Simulation summary

* CeP<sub>2</sub>S<sub>7</sub>Tl<sub>2</sub> (space group P2<sub>1</sub>/c): vdW-DF3-opt2 formation energy -0.8 eV/atom
* Lu2O3 (space group Ia-3): DFT-PBEsol formation energy -3.6 eV/atom [experiment: formation enthalpy -1877 kJ/mol (powder, 298.15 K, assessed combustion calorimetry)]
* β-Ag<sub>8</sub>Se<sub>6</sub>Sn: rev-vdW-DF2 (remark: it relaxed far from the starting structure) formation energy -0.1 eV/atom [experiment: formation enthalpy -320.4 kJ/mol (EMF with Ag4RbI5 solid electrolyte)]
* thiospinel CuRh<sub>2</sub>S<sub>4</sub>: vdW-DF-cx formation energy -0.5 eV/atom
* lanthanum titanium oxide La<sub>2</sub>Ti<sub>2</sub>O<sub>7</sub> (space group P2<sub>1</sub>): DFT-PBE formation energy -3.3 eV/atom
* monoclinic MgO<sub>4</sub>W: PBE+U formation energy -2.6 eV/atom [experiment: formation enthalpy -1517 kJ/mol, or -2.6206 eV/atom (298 K)]
* potassium lead chloride KPb<sub>2</sub>Cl<sub>5</sub> (space group P2<sub>1</sub>/c): LAK formation energy -1.8 eV/atom
* potassium silicide K<sub>4</sub>Si<sub>23</sub> (space group Pm-3n): r²SCAN0 formation energy 0.0 eV/atom